Q: What does PBE0+SOC give for BeCa3N2O [P4/mmm]?
A: The calculated band gap is 2.97 eV.

Q: What does HSE06 give for BaCu2BP [I4mm] (on the lattice of BaIr2BP)?
A: The calculated band gap is 0.00 eV.

Q: What does vdW-DF2 give for ReAg8 [I4/mmm] (on the lattice of RePt8)?
A: The calculated band gap is 0.00 eV.

Q: What does HSE06 give for SnCu2Y2 [P2/m]?
A: The calculated band gap is 0.00 eV.

Task: estimate the HSE06 result for GaFe5 [Cmmm].
Answer: calculated band gap 0.00 eV

Q: What does SCAN0 give for BeCd3Se4 [I-42m] (on the lattice of BeZn3Se4)?
A: The calculated band gap is 3.51 eV.

Q: What does HSEsol give for Cu2Nb3 [I4/mmm]?
A: The calculated band gap is 0.00 eV.

Task: estimate the PBEsol+D3(BJ) result for AuCs2Cl [Cmcm] (+2.4% equibiaxial strain in (001)).
Answer: calculated band gap 0.51 eV

Task: estimate the OFR2 result for Sr3SiO [Imma].
Answer: calculated band gap 0.32 eV
In experiments on Sr3SiO (Pnma), the band gap is 0.84 eV (powder, diffuse reflectance).

Q: What does GW (G0W0 from LDA) give for rock-salt strontium oxide (under 8 GPa)?
A: The calculated band gap is 5.33 eV.
In experiments on SrO (Fm-3m) at ambient pressure, the band gap is 5.8 eV.

Q: What does MS2 give for Ga3PAs2 [P3m1] (uniaxially strained by +1.5% along [0001])?
A: The calculated band gap is 1.08 eV.

Q: What does PBEsol give for GaZn2Lu3 [P4/mmm] (constrained to the Y3Zn2Ga lattice)?
A: The calculated band gap is 0.00 eV.

Task: estimate the BLYP result for ZrHfCN [P-6m2].
Answer: calculated band gap 0.00 eV

Q: What does HSE06 give for Cd3HgS3Se [R3m]?
A: The calculated band gap is 1.48 eV.

Task: estimate the PBE0+SOC result for Pb2Cd4SSe5 [P3m1].
Answer: calculated band gap 1.92 eV

Q: What does r²SCAN+rVV10 give for epsilon-molybdenum(VI) oxide (+4.5% equibiaxial strain in (001))?
A: The calculated band gap is 2.76 eV.
In experiments on unstrained MoO3 (Pnma), the band gap is 2.9 eV.

Q: What does LDA give for rubidium hafnium chloride [P-3m1]?
A: The calculated band gap is 3.86 eV.

Q: What does HISS+SOC give for Cd2ZnC3N6 [C2/m] (under 16 GPa)?
A: The calculated band gap is 4.08 eV.

Task: estimate the WC result for Bi3Al3KCs2H3 [R3].
Answer: calculated band gap 0.68 eV

Task: estimate the DD-RSH-CAM result for ordered In0.4Al0.6N [R3m] (+2% (0001) biaxial strain, out-of-plane dimension fixed).
Answer: calculated band gap 2.44 eV

Task: estimate the WC result for MgCaTe2 [R-3m].
Answer: calculated band gap 1.68 eV

Q: What does PBEsol+D3(BJ) give for GaAl3N2As2 [Amm2]?
A: The calculated band gap is 0.00 eV.

Q: What does DSH give for LaCsTe2 [R3m] (uniaxially strained by +1.2% along [11-20])?
A: The calculated band gap is 2.83 eV.

Task: estimate the EV93 result for Al2In2P3Sb [Pmm2] (constrained to the In2Al2P3As lattice).
Answer: calculated band gap 0.83 eV

Q: What does HSE06 give for Sc2GeSe [R-3m] (+2.25% shear deformation between [0001] and [1-100])?
A: The calculated band gap is 0.00 eV.

Task: estimate the HSE06 result for GaBNP [P3m1] (at 4 GPa).
Answer: calculated band gap 1.54 eV

Q: What does HSE06 give for PbAuAs [P3m1] (constrained to the AuSnAs lattice)?
A: The calculated band gap is 0.00 eV.

Task: estimate the HSE03 result for Sn3Si6C [Imm2] (under 2 GPa).
Answer: calculated band gap 0.00 eV

Q: What does HSE06 give for zinc-blende gallium antimonide [F-43m]?
A: The calculated band gap is 0.82 eV.
Experiment gives it a band gap of 0.68 eV (300 K).

Task: estimate the DD-r²SCANH result for CdN6 [C2] (-1.2% uniaxial strain along [100]).
Answer: calculated band gap 4.79 eV

Task: estimate the HSE06+D3(BJ) result for InSbS3 [Pmn21] (constrained to the BiSbS3 lattice) (remark: doubtful: a control may not isolate what it is meant to, or may not be quite as described).
Answer: calculated band gap 1.38 eV

Task: estimate the HSE06+D3(BJ) result for Al2ZnGeO6 [P-3m1].
Answer: calculated band gap 0.53 eV